Ni₄CoRu₃ [P2/m, No. 10]
functional: PBEsol
cell volume per atom: 11.6 Å3/atom

Li3N [P6/mmm], -1% uniaxial strain along [0001]
functional: PBEsol
cell volume per atom: 10.8 Å3/atom
observed: unstrained Li3N (P6/mmm): volume = 11.36 Å³/atom (diffraction)